{"formula": "Zr4YO9", "sg": "P1", "xc": "HSE06", "V/N [Å³/atom]": 12.1}
{"formula": "ScNa2O6Cl", "sg": "R-3", "xc": "PBEsol", "remark": "doubtful: two programs disagree under PBEsol; without LO-TO splitting", "maximum zone-center phonon frequency (no LO-TO splitting) [cm^-1]": 751}
{"formula": "Nb4Hf", "sg": "C2/m", "xc": "PET-OMat-S (machine-learned potential)", "lowest optical phonon frequency at Γ (imaginary shown as negative) [cm^-1]": 68.11}
{"formula": "lithium niobate-type TiMgO3", "xc": "rigid-ion Morse (force field)", "remark": "without LO-TO splitting", "maximum zone-center phonon frequency (no LO-TO splitting) [cm^-1]": 822, "measured": "TiMgO3 (R-3): highest zone-centre phonon 714 cm⁻¹ (powder, 293 K, Raman spectroscopy)"}